1. Hf3S4Te2 (P-3m1, trigonal): rVV10 elastic constant C33 41.26 GPa, elastic constant C44 9.64 GPa, Poisson's ratio (Hill average) 0.247
2. HgPdSc4 (P4/mmm, tetragonal): DFT (PBEsol) elastic constant C33 101.7 GPa, elastic constant C44 52.89 GPa, Poisson's ratio (Hill average) 0.308, longitudinal speed of sound in a polycrystal 4.409 km/s, transverse speed of sound in a polycrystal 2.324 km/s, elastic Debye temperature 280.9 K
3. MgCaRb2As2 (P-4m2, tetragonal): SOGGA elastic constant C33 37.76 GPa, elastic constant C44 9.83 GPa, Poisson's ratio (Hill average) 0.255, longitudinal speed of sound in a polycrystal 3.587 km/s, transverse speed of sound in a polycrystal 2.057 km/s, elastic Debye temperature 217.3 K
4. Sc2TeS (P63/mmc): HSE06 hybrid DFT elastic constant C33 164.5 GPa, elastic constant C44 74.33 GPa, Poisson's ratio (Hill average) 0.255, longitudinal speed of sound in a polycrystal 5.633 km/s, transverse speed of sound in a polycrystal 3.232 km/s, elastic Debye temperature 389.1 K
5. CuNiSr2Sb2 (P-6m2, hexagonal): HISS elastic constant C33 81.16 GPa, elastic constant C44 30.50 GPa, Poisson's ratio (Hill average) 0.282, longitudinal speed of sound in a polycrystal 4.040 km/s, transverse speed of sound in a polycrystal 2.226 km/s, elastic Debye temperature 250.3 K
6. Zn2SrBa2 (P-3m1, trigonal): HSE06 hybrid DFT elastic constant C33 16.59 GPa, elastic constant C44 11.86 GPa, Poisson's ratio (Hill average) 0.244, longitudinal speed of sound in a polycrystal 2.497 km/s, transverse speed of sound in a polycrystal 1.453 km/s, elastic Debye temperature 140.2 K
7. YZnGa (P63mc): DFT (PBEsol) elastic constant C33 126.3 GPa, elastic constant C44 78.91 GPa, Poisson's ratio (Hill average) 0.187, longitudinal speed of sound in a polycrystal 5.159 km/s, transverse speed of sound in a polycrystal 3.201 km/s, elastic Debye temperature 391.2 K
8. Ga4AlAsBi4 (R3m, rhombohedral): DFT (PBEsol) elastic constant C33 85.79 GPa, elastic constant C44 20.30 GPa, Poisson's ratio (Hill average) 0.285, longitudinal speed of sound in a polycrystal 3.340 km/s, transverse speed of sound in a polycrystal 1.830 km/s, elastic Debye temperature 195.7 K
9. Zr3RhCu2Al3 (P-62m): HSE06 hybrid DFT elastic constant C33 183.6 GPa, elastic constant C44 99.20 GPa, Poisson's ratio (Hill average) 0.284, longitudinal speed of sound in a polycrystal 5.951 km/s, transverse speed of sound in a polycrystal 3.267 km/s, elastic Debye temperature 423.1 K
10. YCdRbBr6 (P312, trigonal): DFT (PBEsol) elastic constant C33 10.16 GPa, elastic constant C44 5.09 GPa, Poisson's ratio (Hill average) 0.332, longitudinal speed of sound in a polycrystal 2.188 km/s, transverse speed of sound in a polycrystal 1.097 km/s, elastic Debye temperature 109.8 K
11. Mo3N2 (R-3c, rhombohedral): DFT (PBEsol) elastic constant C33 532.3 GPa, elastic constant C44 151.0 GPa, Poisson's ratio (Hill average) 0.298, longitudinal speed of sound in a polycrystal 7.650 km/s, transverse speed of sound in a polycrystal 4.105 km/s, elastic Debye temperature 611.3 K
12. Hf2N2O (I4/mmm, tetragonal): r2SCAN meta-GGA elastic constant C33 287.9 GPa, elastic constant C44 22.54 GPa, Poisson's ratio (Hill average) 0.378, longitudinal speed of sound in a polycrystal 5.499 km/s, transverse speed of sound in a polycrystal 2.435 km/s, elastic Debye temperature 317.3 K
13. hcp Cu: DFT (PBEsol) elastic constant C33 293.7 GPa, elastic constant C44 48.58 GPa, transverse speed of sound in a polycrystal 2.491 km/s, elastic Debye temperature 370.5 K [lab value: Cu (Fm-3m): transverse speed of sound 2.26 km/s (polycrystal, 293 K), Debye temperature 343 K (compiled low-temperature limit)]
14. Cu2Zr2GeSiP2 (P-4m2, tetragonal): DFT (PBEsol) elastic constant C33 226.3 GPa, elastic constant C44 99.33 GPa, Poisson's ratio (Hill average) 0.231, longitudinal speed of sound in a polycrystal 6.545 km/s, transverse speed of sound in a polycrystal 3.871 km/s, elastic Debye temperature 517.4 K
15. LaLiS2 (P-3m1, trigonal): DFT (PBEsol) elastic constant C33 77.00 GPa, elastic constant C44 3.53 GPa, Poisson's ratio (Hill average) 0.356
16. Sn3Ge2C (I-4m2, tetragonal): rev-vdW-DF2 elastic constant C33 86.71 GPa, elastic constant C44 38.32 GPa, Poisson's ratio (Hill average) 0.261, Vickers hardness (empirical estimate) 4.755 GPa, longitudinal speed of sound in a polycrystal 4.167 km/s, transverse speed of sound in a polycrystal 2.371 km/s
17. Ti4Ni3 (P6/mmm): DFT (PBEsol) elastic constant C33 279.5 GPa, elastic constant C44 59.63 GPa, Poisson's ratio (Hill average) 0.285, longitudinal speed of sound in a polycrystal 6.563 km/s, transverse speed of sound in a polycrystal 3.598 km/s, elastic Debye temperature 504.2 K
18. Ga2Cu2ScCa (P-3m1, trigonal): HSE12 elastic constant C33 101.4 GPa, elastic constant C44 29.33 GPa, Poisson's ratio (Hill average) 0.218, longitudinal speed of sound in a polycrystal 4.966 km/s, transverse speed of sound in a polycrystal 2.982 km/s, elastic Debye temperature 368.1 K
19. Mo5W2Zr (I4/mmm, tetragonal): HSE06 hybrid DFT elastic constant C33 475.9 GPa, elastic constant C44 96.37 GPa, Poisson's ratio (Hill average) 0.305, longitudinal speed of sound in a polycrystal 5.878 km/s, transverse speed of sound in a polycrystal 3.112 km/s, elastic Debye temperature 410.3 K
20. InSc5N6 (P-3m1, trigonal): DFT (PBEsol) elastic constant C33 411.8 GPa, elastic constant C44 126.7 GPa, Poisson's ratio (Hill average) 0.220, longitudinal speed of sound in a polycrystal 8.814 km/s, transverse speed of sound in a polycrystal 5.280 km/s, elastic Debye temperature 772.3 K
21. Mo3TiS5Te3 (P3m1, trigonal): rVV10 elastic constant C33 58.39 GPa, elastic constant C44 11.70 GPa, Poisson's ratio (Hill average) 0.280
22. ZrY2LaO (P4/mmm, tetragonal): DFT (PBEsol) elastic constant C33 125.7 GPa, elastic constant C44 52.07 GPa, Drude plasma energy (mean over directions) 3.614 eV, Drude plasma energy (in the basal plane) 3.512 eV, Drude plasma energy (along c) 3.811 eV, resistivity times mean free path, ρλ (mean over directions) 14.47 10⁻¹⁶ Ω m²
23. ScCuCl4 (I-4, tetragonal): DFT (PBEsol) elastic constant C33 13.96 GPa, elastic constant C44 6.70 GPa, longitudinal speed of sound in a polycrystal 2.115 km/s, transverse speed of sound in a polycrystal 1.306 km/s, elastic Debye temperature 144.0 K
24. RbK5P2 (P3m1): DFT (PBEsol) elastic constant C33 33.08 GPa, elastic constant C44 5.42 GPa, Poisson's ratio (Hill average) 0.307, longitudinal speed of sound in a polycrystal 3.427 km/s, transverse speed of sound in a polycrystal 1.809 km/s, elastic Debye temperature 184.1 K
25. AlZn2NaS4 (I-42m, tetragonal): vdW-DF3-opt2 elastic constant C33 67.34 GPa, elastic constant C44 29.37 GPa, Poisson's ratio (Hill average) 0.352, longitudinal speed of sound in a polycrystal 5.359 km/s, transverse speed of sound in a polycrystal 2.558 km/s, elastic Debye temperature 310.1 K
26. WC-type NbN, at 5 GPa: r2SCAN meta-GGA elastic constant C33 842.6 GPa, elastic constant C44 238.5 GPa, Poisson's ratio (Hill average) 0.227, longitudinal speed of sound in a polycrystal 8.971 km/s, transverse speed of sound in a polycrystal 5.331 km/s, elastic Debye temperature 797.5 K [lab value: NbN (hexagonal epsilon-NbN, P63/mmc) at ambient pressure: Poisson's ratio 0.272 (ceramic, 300 K, ultrasonic interferometry), longitudinal speed of sound 8.77 km/s (ceramic, 300 K, ultrasonic interferometry), transverse speed of sound 4.91 km/s (ceramic, 300 K, ultrasonic interferometry), Debye temperature 738 K (ceramic, 300 K, from elastic constants, ultrasonic interferometry)]
27. Sn2TiSe6 (R-3): rVV10 (remark: doubtful: it relaxed to a cell whose proportions differ from the given one's by over 8%) elastic constant C33 38.56 GPa, elastic constant C44 4.69 GPa, Poisson's ratio (Hill average) 0.360
28. Al5MoNbTi (P4/mmm, tetragonal): DFT (PBEsol) elastic constant C33 207.1 GPa, elastic constant C44 92.24 GPa, Poisson's ratio (Hill average) 0.294
29. GaYLi2Te4 (I-4, tetragonal): DFT (PBEsol) elastic constant C33 35.32 GPa, elastic constant C44 6.35 GPa, Poisson's ratio (Hill average) 0.397, longitudinal speed of sound in a polycrystal 2.756 km/s, transverse speed of sound in a polycrystal 1.137 km/s, elastic Debye temperature 120.0 K
30. Ga4ZnMgO8 (R3m, rhombohedral): DFT (PBEsol) elastic constant C33 311.3 GPa, elastic constant C44 72.43 GPa, Poisson's ratio (Hill average) 0.301, longitudinal speed of sound in a polycrystal 7.178 km/s, transverse speed of sound in a polycrystal 3.830 km/s, elastic Debye temperature 586.0 K
31. Pt2TaSSe5 (P3m1, trigonal): rVV10 elastic constant C33 37.59 GPa, elastic constant C44 17.01 GPa, Poisson's ratio (Hill average) 0.263
32. MgTe (R3m): r2SCAN meta-GGA elastic constant C33 63.11 GPa, elastic constant C44 11.71 GPa, Poisson's ratio (Hill average) 0.340, longitudinal speed of sound in a polycrystal 3.868 km/s, transverse speed of sound in a polycrystal 1.904 km/s, elastic Debye temperature 197.0 K